[r2SCAN+SOC] tetragonal Ag4H3F (No. 139): V/N = 12.2 Å^3/atom
[PET-OMAD-S (machine-learned potential)] chalcopyrite CuGaS2: V/N = 18.3 Å^3/atom; vs experiment: volume 18.75 Å³/atom (diffraction)
[PBEsol] cubic ordered Sc0.75In0.25N (No. 221), pressure: 5 GPa: V/N = 11.3 Å^3/atom
[PBE0] monoclinic ordered Cs1.5K0.5AuAs0.5P0.5 (No. 6): V/N = 35.1 Å^3/atom
[PET-OMAD-S (machine-learned potential)] orthorhombic ordered Sn0.5Si0.5O2 (No. 65): V/N = 9.9 Å^3/atom
[r2SCAN] orthorhombic TaNi5 (No. 65), -2.25% (001) biaxial strain: V/N = 11.3 Å^3/atom
[HSE06] rhombohedral K2PbGeBr6 (No. 146), pressure: 3 GPa: V/N = 31.8 Å^3/atom
[r2SCAN] hexagonal ZrOsSi (No. 189): V/N = 15.9 Å^3/atom
[HSE06] monoclinic CrCuTe4 (No. 10), +1.5% (100) biaxial strain: V/N = 27.6 Å^3/atom
[PET-OMat-S (machine-learned potential)] tetragonal ordered K0.5Na0.5CdAs (No. 99): V/N = 26.8 Å^3/atom
[r2SCAN] rhombohedral NaGaIn2F6 (No. 166): V/N = 14.8 Å^3/atom
[r2SCAN] hexagonal NaCuS (No. 194): V/N = 17.7 Å^3/atom
[PBE0] In2CrN3 (C2/m): V/N = 11.4 Å^3/atom
[PET-OMAD-S (machine-learned potential)] orthorhombic Zn2GeO4 (No. 74): V/N = 10.5 Å^3/atom; vs experiment: Zn2GeO4 (R-3): volume 13.41 Å³/atom (diffraction)
[PBEsol] hexagonal TiAs (No. 194), under uniaxial strain of +4.5% in the [11-20] direction: V/N = 17.1 Å^3/atom
[MACE-MPA-0 (machine-learned potential)] K2RbNbO4 (I-4): V/N = 23.3 Å^3/atom